Simulation summary

| compound | symmetry | case | method | remark | result | measured |
|---|---|---|---|---|---|---|
| monoclinic Ag₂PbCdTe₃S (20-1) | Cm | - | r2SCAN+rVV10 | - | surface formation energy 0.37 J/m² | - |
| In3GaP4 | P-43m | - | DFT-r2SCAN | - | cell volume per atom 24.3 A^3/atom | - |
| trigonal MgNi₂F₆ | P-31m | - | r2SCAN+U | the magnetic order is undecided | maximum on-site magnetic moment 1.75 Bohr magnetons; magnetization 0.00 T; E(lowest non-FM order) − E(FM) 0.0 meV per magnetic atom | - |
| ZrSn2 | Fddd | - | r2SCAN+rVV10 | - | net magnetization 0.00 μB per atom | - |
| scheelite-type CaZnF₄ | - | - | r2SCAN+rVV10 | - | cell volume per atom 12.4 A^3/atom | volume = 13.00 Å³/atom (diffraction) |
| TaNiOs | P21/m | - | DFT-r2SCAN | - | net magnetization 0.00 μB per atom | - |
| monoclinic CsAgCl₄ | C2/c | - | r2SCAN+rVV10 | - | incompressibility 14 GPa | - |
| orthorhombic ordered Hg₀.₂₅Cd₀.₇₅S | Pmn2₁ | - | DFT-HSE06 | - | heat of formation -0.64 eV per atom | - |
| monoclinic Mg₃Se₂S (010) | Cc | - | DFT-r2SCAN | - | surface formation energy 0.58 J/m² | - |
| Sc3AlN2 | P63/mmc | element: Al, at: M | r2SCAN, harmonic | - | lowest zone-centre optical mode frequency calculated with r2SCAN (negative if imaginary) 67 1/cm; r2SCAN frequency of the highest-lying Γ phonon before the LO-TO correction 566 1/cm; lowest phonon frequency at cell-doubling wave vectors from r2SCAN (negative values denote imaginary modes) 42 1/cm; most negative vibrational frequency with the r2SCAN meta-GGA (0 if all frequencies are real) 0 1/cm; highest lattice vibrational frequency from the r2SCAN meta-GGA 580 1/cm; average phonon frequency ⟨ω⟩ calculated with r2SCAN 323 1/cm | - |
| SrNb2O3(PO4)2 | R-3c | - | DFT-HSE06 | - | net magnetization 0.00 μB per atom | - |
| trigonal InGaTe | P3m1 | - | DFT-r2SCAN | - | mass density 6.28 g/cm^3; signed distance to the hull of all other phases (positive above) 134 meV per atom; cohesive energy E_c 2.69 eV per atom; total density of states (TDOS) at E_F 0.29 per eV per atom | - |
| triclinic Mn₃(SeO₃)₄ | P-1 | - | r2SCAN+U+rVV10 | - | heat of formation -1.29 eV per atom | - |
| B2 TaW | - | - | DFT-r2SCAN | - | shear elastic modulus 71 GPa; Young modulus 196 GPa | - |
| SrPd3O6 | Cmmm | - | r2SCAN+rVV10 | - | net magnetization 0.00 μB per atom | - |
| rhombohedral Hf₂Zr₂C₃O | R-3m | - | DFT-r2SCAN | - | resistivity–mean free path product 14.7 10⁻¹⁶ Ω m²; ρ_0λ along the optimal transport axis 12.1 10⁻¹⁶ Ω m²; highest ρλ among the transport axes 16.5 10⁻¹⁶ Ω m²; current spin polarization P (majority minus minority) 0.00 % | - |
| monoclinic Al₉Si₂O₁₆(BO₃) | Cm | - | DFT-r2SCAN | - | heat of formation -3.19 eV per atom | - |
| cubic ordered Cd₀.₂₅Zn₀.₇₅Se | P-43m | - | ensemble Monte Carlo (on r2SCAN's valleys corrected by HSE06) | - | (v_peak − v_d(2E_peak))/v_peak for electrons 35 %; maximum of the electron velocity–field curve 1.83 10⁷ cm/s; field E at which electron v_d reaches 90% of v_max 22 kV/cm; MC-simulated electron mobility μ_n along the applied field 880 cm²/Vs; electron peak-velocity field 28 kV/cm; electron ⟨E⟩ at 100 kV/cm 1.356 eV | - |
| orthorhombic AgSn₄ (010) | Ccce | - | DFT-r2SCAN | - | E_vac − E_F 4.21 eV | - |
| tetragonal ScSnO | P4/nmm | - | DFT-PBEsol | - | shear elastic modulus 34 GPa; Young modulus 89 GPa | - |
| rhombohedral HgInPSe | R3m | - | r2SCAN+rVV10 | - | net magnetization 0.00 μB per atom | - |
| monoclinic LaCrO₄Cl | P2₁/c | - | r2SCAN+U | - | heat of formation -2.49 eV per atom | - |
| tetragonal Ti₂Si | I4/mcm | - | DFT-PBEsol | - | shear elastic modulus 106 GPa; Young modulus 257 GPa | - |
| tetragonal ThSbTe | P4/nmm | - | Ziman's formula (on r2SCAN's electron-phonon coupling, with PBEsol's spin-orbit correction) | - | (1/ρ)(dρ/dT) of the phonon-limited resistivity at 300 K in r2SCAN with any SOC correction 0.345 % per K | - |
| orthorhombic La₂Cu₂Sn (061) | Cmmm | - | DFT-r2SCAN | - | surface formation energy 0.92 J/m² | - |
| orthorhombic Tl₂Ag₂GeTe₄ | Fmm2 | - | DFT-HSE06 | - | theoretical E_g^dir 0.92 eV | - |
| trigonal Ti₆O | P-31c | - | isotropic Eliashberg theory in r2SCAN | - | superconducting transition temperature from isotropic Eliashberg theory 0.9 K | - |
| tetragonal AgZn₂InS₄ | I-42m | - | Boltzmann equation in r2SCAN | - | ratio of coherence conductivity κ_c to total lattice thermal conductivity κ_L at 300 K (BTE with the r2SCAN functional) 2.74 %; highest-to-lowest directional ratio of lattice thermal conductivity κ_l at 300 K obtained by solving the BTE with r2SCAN force constants 1.10; lowest directional κ_L at 300 K (r2SCAN, phonon BTE) 3.51 W/(m K); average phonon linewidth-to-frequency ratio at 300 K from the Boltzmann transport equation with r2SCAN 1.43 %; isotropic average of the lattice thermal conductivity tensor at 300 K (Boltzmann transport, r2SCAN meta-GGA) 3.74 W/(m K) | - |
| monoclinic ordered ZnTe₀.₅S₀.₅ | Cm | - | r2SCAN+rVV10 | - | heat of formation -0.71 eV per atom | - |
| Lu2CdS4 | Fd-3m | - | DFT-HSE06 | - | cell volume per atom 24.4 A^3/atom | volume = 23.41 Å³/atom (diffraction) |
| NiCu7 | Fm-3m | - | DFT-r2SCAN | - | mass density 9.27 g/cm^3; signed distance to the hull of all other phases (positive above) 6 meV per atom; cohesive energy E_c 3.98 eV per atom; total density of states (TDOS) at E_F 0.30 per eV per atom | - |
| triclinic SbAs₃Se₆ | P-1 | temperature: 300 | Boltzmann equation in r2SCAN+rVV10 | - | direction-averaged lattice thermal conductivity κ_L at 300 K from dispersion-corrected r2SCAN 1.66 W/(m K); lowest directional κ_L at 300 K (r2SCAN, phonon BTE) 0.67 W/(m K); highest-to-lowest directional ratio of lattice thermal conductivity κ_l at 300 K obtained by solving the BTE with r2SCAN force constants 4.05; average phonon linewidth-to-frequency ratio at 300 K from the Boltzmann transport equation with r2SCAN 1.26 %; ratio of coherence conductivity κ_c to total lattice thermal conductivity κ_L at 300 K (BTE with the r2SCAN functional) 5.46 % | - |